Calculated properties

| Formula | Space group | Case | Method | Mean atomic volume [Å³ per atom] | expt. |
|---|---|---|---|---|---|
| Al3 Co1 O10 Si2 | Pca21, orthorhombic | - | DFT-r2SCAN | 10.3 | - |
| Y5Sc2S8 | Immm | - | DFT-r2SCAN | 21.5 | - |
| PdTi16V7O40 | P-1 | - | DFT-HSE06 | 10.7 | - |
| K1 N8 Sr3 | P4/mmm, tetragonal | - | r²SCAN+rVV10 | 15.6 | - |
| AgAuTeS3 | P21/m | - | DFT-r2SCAN | 23.3 | - |
| tetragonal Heusler Rh2CoSb | - | - | DFT-r2SCAN | 14.6 | - |
| Cu6 Ge1 Mo1 S8 | F-43m, cubic | - | DFT-r2SCAN | 18.1 | - |
| O2 Ti1 | C2/m, monoclinic | - | DFT-r2SCAN | 13.3 | O2 Ti1 (P42/mnm): volume = 10.41 Å³/atom (diffraction) |
| Ca1 N16 Tb3 Y12 | Im-3m, cubic | - | DFT-r2SCAN | 14.8 | - |
| Pd1 Sn1 Te1 | R3, rhombohedral | - | DFT-r2SCAN | 23.6 | - |
| Hg1 Mg1 S1 Se1 | R3m, rhombohedral | - | r²SCAN+rVV10 | 25.7 | - |
| Cs1 S8 Ta68 | P4/mmm, tetragonal | - | DFT-PBEsol | 18.9 | - |
| Hf18 Si17 Ti19 | R3m, rhombohedral | - | DFT-r2SCAN | 17.2 | - |
| Se26 Si1 Ta52 | P4, tetragonal | - | r²SCAN+D4 | 20.2 | - |
| IrInP6 | Pn-3 | - | DFT-r2SCAN | 18.4 | - |
| La1 O3 V1 | Pnma, orthorhombic | - | r²SCAN+U | 12.1 | volume = 12.11 Å³/atom (diffraction) |
| MgMnV2O8 | C2/m | - | r²SCAN+U | 11.6 | - |
| Al8 Cl8 O7 | Cmm2, orthorhombic | - | rev-vdW-DF2 | 15.6 | - |
| Au6 Cd12 Hg2 Pd5 Rh2 | Cmmm, orthorhombic | - | DFT-PBEsol | 17.5 | - |
| Ge7 Hf6 Pt7 Sc1 | Imm2, orthorhombic | - | DFT-r2SCAN | 19.3 | - |
| Au1 Rb1 | Cmcm, orthorhombic | - | optB86b-vdW | 35.0 | Au1 Rb1 (Pm-3m): volume = 34.64 Å³/atom (diffraction) |
| Th2 Y1 | P6/mmm, hexagonal | - | DFT-r2SCAN | 33.1 | - |
| HfV4O6 | Pnma | - | r²SCAN+U | 11.0 | - |
| Mn5 Si3 | P63/mcm, hexagonal | - | DFT-HSE06 | 13.7 | volume = 12.38 Å³/atom (diffraction) |
| Ag6 Ca1 O8 | Fm-3m, cubic | - | DFT-r2SCAN | 16.2 | - |
| Na1 O21 S1 V5 Zn5 | P1, triclinic | - | r²SCANh | 12.7 | - |
| F2 N6 Y6 Zr1 | R-3m, rhombohedral | - | r²SCAN+rVV10 | 13.9 | - |
| RbGa3F8 | P2/m | - | r²SCAN+rVV10 | 19.2 | - |
| Ag3 F1 S1 | P-1, triclinic | - | r²SCAN+rVV10 | 16.3 | - |
| orthorhombic Y2TiO5 | Pnma, orthorhombic | - | DFT-HSE06 | 13.3 | - |
| Cu5 H2 Hf8 Pb2 | Cmmm, orthorhombic | spin-paired calculation | DFT-r2SCAN | 17.6 | - |
| Ba1 Co1 O6 Sr1 U1 | P-1, triclinic | - | r²SCAN+U | 14.3 | - |